Simulation summary

Calculations on trigonal Mo2Re2S3Te5 (P3m1) with PBEsol yield a magnetization M of 0.0 μ_B/atom.
With TPSS, we obtain for HfVCSi (R3m) a magnetization M of 0.1 μ_B/atom.
With vdW-DF2, we obtain for tetragonal MnRh2Al4 (P4/mmm) (lattice parameters set to MnRh2Cd4 values) a magnetization M of 0.0 μ_B/atom.
Calculations on D03 Fe3Ga with r2SCAN yield a magnetization M of 1.9 μ_B/atom.
With LDA, we obtain for tetragonal FePd7 (I4/mmm) a magnetization M of 0.0 μ_B/atom.
As measured, VPt3 (Pm-3m) has a saturation moment per atom of 0.025 μB (4.2 K, high-field magnetization to 150 kOe). With r2SCAN, we obtain for hexagonal VPt3 (P63/mmc) a magnetization M of 0.3 μ_B/atom.
With r2SCAN, we obtain for tetragonal MnCd2 (P4/mmm) (remark: not the ground state) a magnetization M of 1.3 μ_B/atom.
Calculations on monoclinic NiGe2F6 (C2/m) with rev-vdW-DF2 yield a magnetization M of 0.2 μ_B/atom.
With PBEsol, we obtain for Gd4MnFe3Si4 (I-42m) a magnetization M of 2.5 μ_B/atom.
Calculations on orthorhombic BiNiO3 (Imma) with HSE06 yield a magnetization M of 0.2 μ_B/atom.
Experimentally, PtNi3 (Pm-3m) has a saturation moment per atom of 0.38 μB (Cu3Au type (L1_2), ordered, annealed, ordered; extrapolated to 0 K). Calculations on Cu3Au-type PtNi3 with MVS yield a magnetization M of 0.7 μ_B/atom.
Calculations on tetragonal MnGe4S5 (I4) (spins antiparallel between neighbouring (101) planes) with r2SCAN yield a magnetization M of 0.0 μ_B/atom.
With vdW-DF, we obtain for monoclinic CrMn2I6 (C2/m) (+1% (001) biaxial strain, out-of-plane dimension fixed) a magnetization M of 1.6 μ_B/atom.
With HSE06, we obtain for tetragonal Y2Co4Si3P (P4mm) (spins antiparallel between neighbouring (100) planes) (remark: doubtful: a missing or small moment may come from starting with too little spin, or none) a magnetization M of 0.0 μ_B/atom.
Calculations on Nb2Ru7Co (P3m1) with r2SCAN yield a magnetization M of 0.1 μ_B/atom.
Calculations on HfFe2Pd9 (P4/mmm) (+2% biaxial strain in the (110) plane) with mTASK yield a magnetization M of 0.8 μ_B/atom.